Calculated properties

Compound	Symmetry	System	experiment	Method	Remark	Result
Sc2Cu6Ge	C2/m	+3% uniaxial strain along [100]	-	DFT (r2SCAN)	-	lattice parameter along the a axis 8.804 Å; b 5.262 Å; c lattice constant 5.604 Å; calculated density 6.971 g cm⁻³; average nearest-neighbor distance 2.476 Å; shortest Sc nearest-neighbour distance 2.769 Å
orthorhombic PtCo<sub>3</sub>Pd	Imm2	-	-	EAM (force field)	-	Voigt–Reuss–Hill shear modulus 59.77 GPa; aggregate Young's modulus Y (VRH) 163.6 GPa; VRH Poisson's ratio 0.369; isotropic aggregate V<sub>P</sub> 4.781 km/s; polycrystalline shear wave velocity 2.179 km/s; elastic Debye temperature θ<sub>D</sub> 314.1 K
trigonal Mg<sub>3</sub>HgZn<sub>4</sub>S<sub>8</sub>	P3m1	-	-	WC	doubtful: it includes the strain energy of another functional's geometry	formation enthalpy -0.93 eV/atom
alpha-CF<sub>4</sub>	-	biaxially strained by +1.5% in the (001) plane, cell otherwise fixed	-	HSE06+D3	-	average nearest-neighbor distance 1.326 Å; shortest C nearest-neighbour distance 1.325 Å; d<sub>max</sub> from C to its first coordination shell 1.326 Å
monoclinic YCuSe<sub>2</sub>	C2/m	-	-	hybrid DFT (HSE06)	-	polycrystalline shear wave velocity 2.217 km/s; elastic Debye temperature θ<sub>D</sub> 256.6 K
WC-type MoC	-	+3.6% [0001]/[11-20] shear strain	-	DFT (r2SCAN)	-	average nearest-neighbor distance 2.160 Å; shortest Mo nearest-neighbour distance 2.160 Å; d<sub>max</sub> from Mo to its first coordination shell 2.228 Å
hexagonal YS	P6<sub>3</sub>/mmc	wurtzite starting geometry	YS (Fm-3m): band gap 0 eV (a metal, no gap)	DFT (PBEsol)	-	computed energy gap 0.00 eV
ZrTa3Pt2Ge4	Cm	+1% uniaxial strain along [001]	-	DFT (r2SCAN)	-	lattice parameter along the a axis 10.61 Å; b 3.668 Å; c lattice constant 9.827 Å; calculated density 12.92 g cm⁻³; average nearest-neighbor distance 2.555 Å; shortest Ge nearest-neighbour distance 2.395 Å
V10Os	C2/m	-	-	DFT (r2SCAN)	-	density of states within about 0.4 eV of the Fermi energy 1.248 states/eV per atom
CO2	Pbcn	at 6 GPa	CO2 (cubic) at ambient pressure: refractive index 1.4 (at 589 nm, solid CO2)	G0W0+BSE	-	electron–hole binding energy of the lowest direct excitonic state 3.886 eV; index of refraction at 589 nm (excitons included) 1.556
triclinic Zn<sub>2</sub>HgTe<sub>3</sub>	P1	uniaxial strain ε = -2.4% along [001]	-	DFT (r2SCAN)	-	V/N 27.6 Å3/atom
Zn2SeTe	R3m	-	ZnSe0.5Te0.5 (alloy, F-43m): band gap 2.3 eV	hybrid DFT (HSE06)	-	computed energy gap 1.58 eV
orthorhombic PbSiCSn	Pmm2	in the unit cell of GeSiCSn	-	hybrid DFT (HSE06)	-	computed energy gap 0.00 eV
trigonal SrCu<sub>2</sub>S<sub>2</sub>	P-3m1	-	-	DFT (PBEsol)	-	formation enthalpy -0.97 eV/atom
tetragonal Cr<sub>4</sub>MgGa	P4/nmm	in the unit cell of Cr<sub>4</sub>AlGa	-	DFT (r2SCAN)	doubtful: the cells may be in different spin or electronic states, so their differences needn't come from the stated change	average nearest-neighbor distance 2.439 Å; Mg-site bond length averaged over the 14 nearest neighbours 2.769 Å
monoclinic Cd<sub>3</sub>Hg<sub>3</sub>Se<sub>2</sub>Te<sub>4</sub>	Cm	-	-	hybrid DFT (HSE06)	-	lattice parameter along the a axis 16.82 Å; b 4.545 Å; c lattice constant 10.83 Å; calculated density 6.695 g cm⁻³; average nearest-neighbor distance 2.744 Å; conventional-cell β 105.6 degrees
triclinic C<sub>8</sub>H<sub>12</sub>O<sub>4</sub>	P-1	at 6 gigapascals	C8H12O4 (P-1) at ambient pressure: volume 8.83 Å³/atom (296 K, diffraction)	rVV10	-	V/N 6.7 Å3/atom
hexagonal TiSe	P6<sub>3</sub>/mmc	in the unit cell of TiPo	-	DFT (PBEsol)	-	computed energy gap 0.00 eV
rhombohedral TiZrCN	R3m	uniaxial strain ε = -2.4% along [1-100]	-	DFT (PBEsol)	-	density of states within about 0.2 eV of the Fermi energy 0.299 states/eV per atom; mean Fermi velocity ⟨v<sub>F</sub>⟩ 6.671 10⁵ m/s; E<sub>strained</sub> − E<sub>unstrained</sub> 8.644 meV atom⁻¹; uniaxial tensile stress (negative in compression) -10.64 GPa
orthorhombic C<sub>18</sub>Br<sub>6</sub>	Fdd2	at 3 gigapascals	-	DD-RSH-CAM	-	computed energy gap 1.98 eV
SrCuBr4	I4/mcm	-	-	DFT (PBEsol)	-	magnetic moment 0.08 μB/atom
cubic Rb<sub>2</sub>LiGaF<sub>6</sub>	Fm-3m	-	Rb2LiGaF6 (R-3m): volume 14.17 Å³/atom (diffraction)	DFT-LDA	-	V/N 12.6 Å3/atom
monoclinic C<sub>26</sub>H<sub>10</sub>F<sub>4</sub>S<sub>4</sub>	P2<sub>1</sub>/c	-	-	r2SCAN+D3(BJ)	-	orientationally averaged effective hole mass (harmonic average) 4.868 mₑ
SbB3N2P2	P3m1	-	-	MACE-MPA-0 (machine-learned potential)	doubtful: it relaxed to a cell whose proportions differ from the given one's by over 8%	V/N 13.1 Å3/atom